Simulation summary

We ran TM on rhombohedral ZrBaO3 (R-3c) and found that its atomic volume is 14.9 Å³ per atom. Measurements on ZrBaO3 (Pm-3m) find a volume of 14.73 Å³/atom (diffraction).
We ran r2SCAN meta-GGA on trigonal LiCsTeBr6 (P312) and found that its average electronic part of the relative permittivity is 3.306, its orientationally averaged refractive index in the long-wavelength limit is 1.818 and its ne − no is -0.183.
When GaNbO4 (P2/c) is calculated with optPBE-vdW, the structural energy difference relative to the C2/m form is -0.65 meV per atom.
When WPt2Ni (I4/mmm) is calculated with AM05, the atomic volume is 13.7 Å³ per atom.
We ran r2SCAN meta-GGA on tetragonal ordered CoAlSi0.25Ge0.75 (I4mm) and found that its formation energy from the elements is -0.31 eV per atom.
We ran r2SCAN meta-GGA on cubic BiCu4Pd (F-43m) and found that its D(E) averaged from about 0.2 eV below to about 0.2 eV above EF is 0.380 states/eV per atom.
When trigonal MoSeTe (P-3m1) is calculated with rVV10, the D(E) averaged from about 0.2 eV below to about 0.2 eV above EF is 0.491 states/eV per atom.
When orthorhombic VNbB4 (Pmmm) (1 + 1 superlattice) is calculated with r2SCAN meta-GGA, the atomic volume is 8.6 Å³ per atom.
We ran HSE06+D3 on rhombohedral AlYSe3 (R3m) (on the lattice of BiAlSe3) (remark: without LO-TO splitting) and found that its maximum zone-center phonon frequency (no LO-TO splitting) is 334 cm-1.
We ran DSH on cubic NbAlPbSrO6 (F-43m) and found that its computed band gap is 4.85 eV.
We ran r2SCAN meta-GGA on orthorhombic Ta5Zr (Cmmm) and found that its mass per unit volume is 14.71 g/cm^3, its average distance from each atom to its closest neighbor is 2.853 Å, its lattice constant a is 4.730 Å, its lattice parameter b is 10.06 Å, its cell length c is 4.726 Å and its first-shell ⟨d⟩ at the Ta site is 3.033 Å.
We ran MACE-MPA-0 (machine-learned potential) on rhombohedral SnCdLi2Br6 (R3) (+0.75% biaxial strain in the (10-10) plane) (remark: without LO-TO splitting) and found that its maximum zone-center phonon frequency (no LO-TO splitting) is 212 cm-1.
When Ag2Zn (I4/mmm) (+2.4% biaxial strain in the (100) plane, other dimensions held) is calculated with DFT (PBEsol), the frequency of the lowest Γ-point optical mode (negative values denote imaginary frequencies) is 79.84 cm-1.
We ran r2SCAN+rVV10 on orthorhombic BN (Fmm2) (+4.5% shear strain between [100] and [010]) and found that its average distance from each atom to its closest neighbor is 1.443 Å, its minimum first-shell coordination distance d_min of N is 1.443 Å and its longest N bond length in the first coordination shell is 1.444 Å.
When orthorhombic MnZr2Ta (Immm) (on the lattice of TaNb2Mn) is calculated with HSE06 hybrid DFT (remark: without LO-TO splitting), the maximum zone-center phonon frequency (no LO-TO splitting) is 311 cm-1.
We ran r2SCAN+D4 on BeCuInSe3 (Cm) (remark: doubtful: it includes the strain energy of another functional's geometry) and found that its formation energy from the elements is -0.65 eV per atom.
We ran HSE06+BSE on monoclinic ordered Mg0.75Zn0.25O (C2/m) (at 6 GPa) and found that its refractive index n at 589 nm with electron-hole interaction is 1.906.
We ran HSE06 hybrid DFT on La6InAgZn4 (I4/mmm) (+2.4% uniaxial strain along [001], other dimensions held) and found that its computed band gap is 0.00 eV.
When trigonal ordered In0.5Ga0.5S0.5Se0.5 (P3m1) (-1.5% biaxial strain in the (0001) plane) is calculated with DFT-LDA, the computed band gap is 0.67 eV.
When InGa2BP4 (R3m) (+0.5% biaxial strain in the (0001) plane) is calculated with DFT (PBEsol), the atomic volume is 19.3 Å³ per atom.
When tetragonal VTi2Si2 (P4/mbm) is calculated with AM05, the formation energy from the elements is -0.80 eV per atom.
We ran DFT (PBEsol) on trigonal ordered Ga0.5Al0.5As0.5Sb0.5 (P3m1) and found that its frequency of the lowest Γ-point optical mode (negative values denote imaginary frequencies) is 46.63 cm-1, its average κL at room temperature is 26.37 W/mK, its lattice thermal conductivity κ⊥ (normal to c) at room temperature is 29.01 W/mK and its κl,avg (300 K, no isotope scattering) is 26.87 W/mK.
When trigonal GaIn5P6 (P3m1) is calculated with DFT-LDA (remark: doubtful: it includes the strain energy of another functional's geometry), the formation energy from the elements is -0.22 eV per atom.
When BaAu3Ag2 (P6/mmm) is calculated with vdW-DF2 (remark: without LO-TO splitting), the maximum zone-center phonon frequency (no LO-TO splitting) is 158 cm-1.
When NiAlP (F-43m) is calculated with DFT (PBEsol), the atomic volume is 13.3 Å³ per atom.
We ran DFT (PBEsol) on WMnNiAl (F-43m) and found that its atomic volume is 12.5 Å³ per atom.
We ran vdW-DF3-opt2 on tetragonal GaNiZr4 (I422) and found that its atomic volume is 18.9 Å³ per atom.
When monoclinic ScYLi2Se2S2 (P2/m) is calculated with r2SCAN+D3(BJ)-ATM, the direction-averaged hole mass mh (harmonic mean) is 0.590 m₀ and the highest Gamma-point phonon wavenumber of the calculated cell is 340.1 cm-1.
We ran BLYP on tetragonal RbClF (I4/mmm) and found that its formation energy from the elements is -1.89 eV per atom.
When monoclinic ordered Sr1.5Ca1.5Ga2As4 (C2) is calculated with HISS, the computed band gap is 1.59 eV.
We ran DFT-LDA on rhombohedral MgLiH3 (R3c) (+0.75% shear strain between [11-20] and [1-100]) and found that its computed smallest valence-to-conduction band gap at the same k-point is 4.121 eV.
We ran vdW-DF3-opt1 on TiTaSb (I4/mmm) and found that its atomic volume is 19.1 Å³ per atom.